Computed values

Formula; Space group; Method; Remark; Result; expt.
CsCdInTe3; C2/c; DFT-PBE; -; "lattice constant a 12.850 Å; lattice constant b 12.850 Å; lattice constant c 24.929 Å; cell angle β 97.41 degrees"; -
wurtzite BeO; -; optB88-vdW; -; "lattice constant a 2.706 Å; lattice constant c 4.398 Å"; a = 2.698, c = 4.38 Å (wurtzite, 298 K)
Ga2SnGeS6; Fdd2; r²SCAN+D4; -; "lattice constant a 7.178 Å; lattice constant b 45.352 Å; lattice constant c 11.669 Å"; a = 7.229, b = 45.366, c = 11.607 Å (298 K, diffraction, on the paper's own axes)
α-MnMoO4; -; DFT (LDA); it relaxed far from the starting structure; "lattice constant a 9.567 Å; lattice constant b 8.713 Å; lattice constant c 7.652 Å; cell angle β 114.40 degrees"; a = 10.469, b = 9.516, c = 7.143 Å (single crystal, single-crystal X-ray diffraction, on the paper's own axes)
chalcopyrite AgFeSe2; No. 122; HSE06+D3; -; "lattice constant a 5.883 Å; lattice constant c 10.803 Å"; -
chiolite (Al3F14Na5); -; DFT (LDA); -; "lattice constant a 6.841 Å; lattice constant c 10.176 Å"; a = 7.014, c = 10.402 Å (diffraction)
orthorhombic EuLiPSe4; No. 40; DFT-r2SCAN; -; "lattice constant a 9.803 Å; lattice constant b 9.898 Å; lattice constant c 7.425 Å"; a = 10.559, b = 10.415, c = 6.492 Å (crystal structure refinement, on the paper's own axes)
tetragonal ClMoNa3O4; No. 129; HSEsol; -; "lattice constant a 7.428 Å; lattice constant c 5.288 Å"; a = 7.494, c = 5.341 Å (296 K, diffraction)
rhombohedral IKO3; -; PBE+D3; -; "lattice constant a 6.214 Å; lattice constant c 7.950 Å"; -
tetragonal BiBrO; No. 129; revPBE+D3; -; "lattice constant a 3.939 Å; lattice constant c 7.952 Å"; a = 3.92, c = 8.09 Å (PbFCl type)
BaV2O6·H2O; P212121; B3LYP; it relaxed far from the starting structure; "lattice constant a 7.471 Å; lattice constant b 9.103 Å; lattice constant c 10.422 Å"; -
tetragonal Si3V5; -; RPBE; -; "lattice constant a 9.454 Å; lattice constant c 4.762 Å"; a = 9.429, c = 4.757 Å
α-O5V2; No. 59; SCAN; -; "lattice constant a 3.538 Å; lattice constant b 11.522 Å; lattice constant c 4.303 Å"; a = 11.52 Å (oP14, on the paper's own axes)
B20 ReSi; -; vdW-DF3-opt2; -; lattice constant a 4.785 Å; a = 4.775 Å (FeSi type)
B3 BeTe; -; DFT-PBEsol; -; lattice constant a 5.623 Å; a = 5.63 Å (zincblende)
orthorhombic PdSe2; Pbca; DFT-HSE06; -; "lattice constant a 5.700 Å; lattice constant b 5.854 Å; lattice constant c 9.003 Å"; a = 5.77, b = 5.91, c = 7.73 Å (orthorhombic puckered pentagonal layered, single crystal, 300 K, Pbca setting, single-crystal X-ray diffraction, on the paper's own axes)
awaruite (FeNi3); -; LAK; -; lattice constant a 3.590 Å; a = 3.552 Å (ordered Cu3Au type)
AlB2-type B2Ti; No. 191; BEEF-vdW; -; "lattice constant a 3.030 Å; lattice constant c 3.223 Å"; a = 3.03, c = 3.22 Å (hexagonal)
demicheleite-(Br) (BiBrS); No. 62; PBE+D3; -; "lattice constant a 8.167 Å; lattice constant b 4.056 Å; lattice constant c 9.711 Å"; a = 8.02, b = 4.01, c = 9.7 Å (diffraction, on the paper's own axes)
B19 PdTi; -; BLYP; -; "lattice constant a 4.662 Å; lattice constant b 2.834 Å; lattice constant c 4.972 Å"; a = 4.55 Å (powder, X-ray diffraction, on the paper's own axes)
CaC2-type LuC2; I4/mmm; r²SCAN+D4; -; "lattice constant a 3.545 Å; lattice constant c 6.011 Å"; a = 3.563, c = 5.964 Å (diffraction)
211 MAX phase AlCCr2; -; B3LYP; -; "lattice constant a 2.898 Å; lattice constant c 12.899 Å"; a = 2.86, c = 12.8 Å
cyanospinel C4K2N4Zn; -; r²SCANh; -; lattice constant a 12.510 Å; a = 12.565 Å (spinel)
tetragonal O2Se; No. 135; PBE0; -; "lattice constant a 8.587 Å; lattice constant c 5.076 Å"; a = 8.35, c = 5.08 Å (selenolite, 299 K, X-ray diffraction)